How well do first-principles methods describe Ba3Pb5 (Cmcm)?

Volume: calculated: PET-OMat-S (machine-learned potential) 38.13 Å³/atom; DFT-PBE 37.97 Å³/atom; DFT-r2SCAN 37.36 Å³/atom; DFT-PBEsol 35.44 Å³/atom | expt.: 35.91 Å³/atom (diffraction)
Density: calculated: DFT-PBE 7.92 g/cm³; DFT-r2SCAN 8.044 g/cm³ | expt.: 8.39 g/cm³ (Pu3Pd5 type, X-ray diffraction)